## RuCo3Y2Ge4 (space group #115)
AM05 results
DOS near EF (about ±0.4 eV): 0.645 states/eV per atom
spin polarization around the Fermi energy: 7.74 %
maximum site-projected spin moment: 0.334 μB

## PtAgB (space group #187), SL with (m, n) = (2, 2)
vdW-DF3-opt1 results
DOS near EF (about ±0.4 eV): 0.305 states/eV per atom

## MgBaO4 (space group #5)
HSE06 results
atomic volume: 13 Å³/atom

## Sn2Mo3V3 (space group #148), SL with (m, n) = (2, 2)
r2SCAN results
atomic volume: 16 Å³/atom

## magnesium metastannate (MgSnO3) (space group #63)
PBEsol results
electron effective mass: 0.24 m0

## Rb2CuAuC4 (space group P4/mmm), 1 + 1 superlattice
N12-SX results
median energy of optical excitations: 6.112 eV

## IrGe (space group #62)
LDA results
remark: doubtful: it includes the strain energy of another functional's geometry
enthalpy of formation: -0.3 eV per atom
experiment: formation enthalpy -66.21 kJ/mol (direct synthesis calorimetry)

## Al2In2PNSb2 (space group #25), SL with (m, n) = (1, 1)
MGGAC results
DOS near EF (about ±0.4 eV): 0.132 states/eV per atom

## GaAlTe2 (space group #129), SL with (m, n) = (2, 2)
LDA results
remark: doubtful: it includes the strain energy of another functional's geometry
enthalpy of formation: -0.3 eV per atom

## Au2Cu2Cd2Pd (space group #6), SL with (m, n) = (2, 2)
PET-MAD-S 1.6 (machine-learned potential) results
atomic volume: 17 Å³/atom

## zinc silicon phosphide (ZnSiP2) (space group #160)
PBEsol results
enthalpy of formation: -0.2 eV per atom
experiment: ZnSiP2 (I-42d): formation enthalpy -123.9 kJ/mol

## AlAg (space group #11)
PBEsol results
enthalpy of formation: -0.1 eV per atom

## Al3PtCu (space group #10), SL with (m, n) = (1, 1)
PBEsol results
bulk modulus B0: 139 GPa

## GaInSc4S2 (space group #187), SL with (m, n) = (1, 1)
r2SCAN results
atomic volume: 20 Å³/atom

## KCuC2 (space group P4/mmm)
PBEsol results
atomic volume: 22 Å³/atom
experiment: KCuC2 (P42/mmc): volume 22.92 Å³/atom (diffraction)

## silicon disulfide (SiS2), two-dimensional (2D) nanosheet
HSE12s results
ionization potential (IP): 7.1 eV

## MnCo2Sn (space group P4/mmm)
BLYP results
DOS near EF (about ±0.4 eV): 0.556 states/eV per atom
spin polarization around the Fermi energy: 30.98 %
maximum site-projected spin moment: 3.218 μB
experiment: MnCo2Sn (L2_1, Fm-3m): ordered moment 4 μB (for Mn)

## Al4Au3SrBaAs (space group #25), SL with (m, n) = (1, 1)
r2SCAN results
density ρ: 7.526 g/cm3
average distance from each atom to its closest neighbor: 2.779 Å
lattice constant a: 4.586 Å
b-axis lattice constant: 4.599 Å
length of lattice vector c: 10.45 Å
avg. distance from Ba to its 18 NNs: 3.561 Å

## In4SbAs2P (space group #8), SL with (m, n) = (1, 1)
r2SCAN results
enthalpy of formation: -0.3 eV per atom

## GaV2C (space group #194)
SCAN results
DOS near EF (about ±0.4 eV): 0.569 states/eV per atom

## Ga2VPO8 (space group P-4), 2 + 2 superlattice
HSE06 results
median energy of optical excitations: 10.74 eV

## Au2Cr3V3 (space group #148), SL with (m, n) = (2, 2)
SevenNet-0 (machine-learned potential) results
enthalpy of formation: 0.1 eV per atom

## ScRbS2 (space group #160)
HSE06 results
enthalpy of formation: -1.9 eV per atom

## A15 SnMo3 (space group #223)
PBEsol+DMFT results
largest persistent d-electron local moment in the paramagnet: 0.104 μB
largest instantaneous d-electron local moment: 1.768 μB
quasiparticle mass enhancement: 1.119

## ZnHg3Se2Te2 (space group #156)
r2SCAN results
density ρ: 7.273 g/cm3
average distance from each atom to its closest neighbor: 2.641 Å
lattice constant a: 4.424 Å
length of lattice vector c: 14.55 Å
avg. distance from Se to its 4 NNs: 2.672 Å

## CoTaTi (space group #69)
r2SCAN results
density ρ: 10.65 g/cm3
average distance from each atom to its closest neighbor: 2.547 Å
lattice constant a: 5.038 Å
b-axis lattice constant: 8.413 Å
length of lattice vector c: 8.471 Å
avg. distance from Ti to its 15 NNs: 2.947 Å

## PtSn4-type Sn4Ir
PBEsol results
enthalpy of formation: -0.2 eV per atom

## GaAlAgS3Br (space group #6), SL with (m, n) = (2, 2)
PET-OMAD-S (machine-learned potential) results
atomic volume: 23 Å³/atom

## BaLaCuSe3 (space group P21/m)
PBEsol results
enthalpy of formation: -1.6 eV per atom

## Ag3Cu3Pt2 (space group #166), SL with (m, n) = (1, 1)
PBEsol results
DOS near EF (about ±0.4 eV): 0.410 states/eV per atom

## AlMgZn2Y4 (space group #123), SL with (m, n) = (1, 1)
r2SCAN results
density ρ: 4.635 g/cm3
average distance from each atom to its closest neighbor: 3.109 Å
lattice constant a: 3.583 Å
length of lattice vector c: 15.00 Å
avg. distance from Al to its 8 NNs: 3.130 Å
avg. distance from Mg to its 8 NNs: 3.341 Å

## Y2MoO2 (space group I4/mmm)
rMS-RPBEl results
atomic volume: 19 Å³/atom